Simulation summary

Task: estimate the DFT (r2SCAN) result for GeSc2Se2Te2 in I-4m2, no. 119 (+2.25% uniaxial strain along [100], other dimensions held).
Answer: hole mass (harmonic mean over directions) 0.442 m_e, energy relative to the unstrained cell 4.923 meV/atom and uniaxial stress, positive in tension 2.606 GPa

Task: estimate the DFT (PBEsol) result for Cd3HgS2Se2 in Pmm2, no. 25 (-1.5% biaxial strain in the (100) plane).
Answer: lattice constant a 4.288 Å, lattice constant b 4.160 Å, lattice constant c 11.72 Å, density 6.038 g/cm³, mean distance to the nearest neighbour 2.556 Å and shortest distance from Hg to its first shell of neighbours 2.548 Å

Task: estimate the MACE-MPA-0 (machine-learned potential) result for Ti8Si5Ge3 in Pm, no. 6 (+2% biaxial strain in the (001) plane).
Answer: energy relative to the unstrained cell 2.978 meV/atom and mean in-plane stress, positive in tension 1.666 GPa

Q: What does MACE-MPA-0 (machine-learned potential) give for Ti3CN2 in Immm (-1.2% biaxial strain in the (010) plane)?
A: The volume is 9.5 Å³/atom.

Q: What does vdW-DF-cx give for rhombohedral RbGeI3 (+3% biaxial strain in the (10-10) plane, other dimensions held) (remark: doubtful: the k-mesh, or the interpolation on it, may be too coarse)?
A: The mean electron mass is 0.20 m_e.

Task: estimate the PBE+D3(BJ) result for 1T-HfS2 in P-3m1, no. 164.
Answer: calculated smallest direct gap 1.796 eV

Task: estimate the DFT (r2SCAN) result for Hf4ZrW3C8 in Cm, no. 8 (-1.2% biaxial strain in the (001) plane).
Answer: density of states within about 0.4 eV of the Fermi level 0.243 states/eV per atom

Task: estimate the DFT (PBEsol) result for VSnS4 in Cmmm, no. 65 (at 1.5 GPa).
Answer: net moment 0.17 μB/atom

Q: What does PET-OMAD-S (machine-learned potential) give for AgCu5Sn2 in Pm, no. 6 (+1.5% uniaxial strain along [100])?
A: The energy relative to the unstrained cell is 0.669 meV/atom and the uniaxial stress, positive in tension is 0.973 GPa.

Q: What does MACE-MPA-0 (machine-learned potential) give for YLuTa2O8 in P2 (+1% biaxial strain in the (001) plane)?
A: The volume is 12.8 Å³/atom.

Q: What does EAM (force field) give for Co4MgPb in P-6m2 (at 10 GPa)?
A: The volume is 15.0 Å³/atom.

Q: What does DFT (PBE) give for Sn3SiGe2 in Imm2, no. 44 (+2% biaxial strain in the (001) plane)?
A: The volume is 30.1 Å³/atom.

Task: estimate the DFT (PBEsol) result for Ag6MnO4 in P63mc, no. 186.
Answer: volume 14.6 Å³/atom

Q: What does DFT-LDA give for NiBr2 in R-3m, no. 166?
A: The volume is 21.8 Å³/atom.
Measurements on it find a volume of 24.21 Å³/atom (diffraction).

Task: estimate the PBE+D3(BJ) result for TiMo2ReS8 in P3m1 (+2% biaxial strain in the (0001) plane).
Answer: largest spin moment on one atom 0.414 μB, energy relative to the unstrained cell 9.629 meV/atom and mean in-plane stress, positive in tension 4.400 GPa

Task: estimate the DFT (r2SCAN) result for CrVO3F2 in Cmcm, no. 63.
Answer: net moment 0.43 μB/atom